{"formula": "L12 Cu3Au", "sg": "Pm-3m", "xc": "WC", "volume [Å³/atom]": 12.9, "experiment": "volume 13.08 Å³/atom (diffraction)"}
{"formula": "wurtzite GaAs", "sg": "P6_3mc", "xc": "PBE", "volume [Å³/atom]": 23.7, "experiment": "GaAs (F-43m): volume 22.59 Å³/atom (diffraction)"}
{"formula": "Ga6P3SbAs2", "sg": "C2", "xc": "PBE", "volume [Å³/atom]": 23.2}
{"formula": "SiC", "sg": "P-6m2", "xc": "PBEsol", "volume [Å³/atom]": 10.9, "experiment": "SiC (R3m): volume 10.36 Å³/atom (diffraction)"}
{"formula": "NbN", "sg": "I4_1md", "xc": "PET-OMat-S (machine-learned potential)", "volume [Å³/atom]": 11.1, "experiment": "NbN (Fm-3m): volume 10.50 Å³/atom (diffraction)"}
{"formula": "In2SeS", "sg": "P6_3mc", "xc": "PBE+D3(BJ)", "volume [Å³/atom]": 27.9}
{"formula": "Ba2LaNbO6", "sg": "C2/m", "xc": "SevenNet-l3i5 (machine-learned potential)", "volume [Å³/atom]": 16.7, "experiment": "volume 16.10 Å³/atom (diffraction)"}
{"formula": "Sb2SeTe2", "sg": "R3m", "xc": "PBE+D3(BJ)", "volume [Å³/atom]": 29.5, "experiment": "Sb2SeTe2 (R-3m): volume 30.32 Å³/atom (302 K, diffraction)"}
{"formula": "Li2ScAg2", "sg": "C2/m", "xc": "PBEsol", "volume [Å³/atom]": 16.7}
{"formula": "AlIn3Se4", "sg": "P1", "xc": "rVV10", "volume [Å³/atom]": 27.4}
{"formula": "Ba2Mg3Zr2Co2", "sg": "P2/m", "xc": "PBE", "volume [Å³/atom]": 25.5}
{"formula": "ZrGe2", "sg": "Cmcm", "xc": "PBEsol", "volume [Å³/atom]": 17.7, "experiment": "volume 17.78 Å³/atom (diffraction)"}
{"formula": "BiSb3Se3Te3", "sg": "Cm", "xc": "PBE+D3(BJ)", "volume [Å³/atom]": 29.5}
{"formula": "SiGe3", "sg": "Cm", "xc": "r2SCAN", "volume [Å³/atom]": 23.0}
{"formula": "SnSiO4", "sg": "C2", "xc": "revPBE", "volume [Å³/atom]": 18.8}
{"formula": "Zr4C3N", "sg": "Pm-3m", "xc": "AM05", "volume [Å³/atom]": 12.5}
{"formula": "hcp Al", "sg": "P6_3/mmc", "xc": "revPBE", "volume [Å³/atom]": 16.6, "experiment": "Al (Fm-3m): volume 16.60 Å³/atom (diffraction)"}
{"formula": "Ga3InN4", "sg": "Cm", "xc": "MACE-MPA-0 (machine-learned potential)", "volume [Å³/atom]": 12.6}
{"formula": "TlScF4", "sg": "P4/mmm", "xc": "PBEsol", "volume [Å³/atom]": 17.6}
{"formula": "Ge3Si2C", "sg": "Imm2", "xc": "r2SCAN", "volume [Å³/atom]": 17.6}
{"formula": "BaSO3", "sg": "Pnma", "xc": "PBEsol", "volume [Å³/atom]": 16.1}
{"formula": "ZrTiPt2Si2", "sg": "Pmn2_1", "xc": "PET-OMat-S (machine-learned potential)", "volume [Å³/atom]": 15.8}
{"formula": "Ge2Sb2S5", "sg": "Cm", "xc": "MACE-MPA-0 (machine-learned potential)", "volume [Å³/atom]": 26.0}
{"formula": "w-InN", "xc": "r2SCAN", "volume [Å³/atom]": 15.6, "experiment": "volume 15.39 Å³/atom (diffraction)"}
{"formula": "chalcopyrite CuInSe2", "sg": "I-42d", "xc": "MACE-MPA-0 (machine-learned potential)", "volume [Å³/atom]": 25.4, "experiment": "volume 24.26 Å³/atom (diffraction)"}
{"formula": "2H-VS2", "xc": "PBE+D3(BJ)", "volume [Å³/atom]": 16.5}
{"formula": "cubic CdSe", "sg": "F-43m", "xc": "PBE", "volume [Å³/atom]": 29.6, "experiment": "CdSe (P63mc): volume 28.05 Å³/atom (diffraction)"}
{"formula": "rock-salt ScS", "sg": "Fm-3m", "xc": "BLYP", "volume [Å³/atom]": 18.8, "experiment": "volume 17.23 Å³/atom (diffraction)"}
{"formula": "B2 RbBr", "xc": "PBE", "volume [Å³/atom]": 37.1, "experiment": "RbBr (Fm-3m): volume 40.65 Å³/atom (diffraction)"}
{"formula": "InSc3O6", "sg": "R3", "xc": "MACE-MPA-0 (machine-learned potential)", "volume [Å³/atom]": 12.3}
{"formula": "hafnon (HfSiO4)", "xc": "SevenNet-l3i5 (machine-learned potential)", "volume [Å³/atom]": 11.0, "experiment": "volume 10.73 Å³/atom (diffraction)"}
{"formula": "In8Te2Se5S", "sg": "Pm", "xc": "MACE-MPA-0+D3(BJ) (machine-learned potential)", "volume [Å³/atom]": 31.0}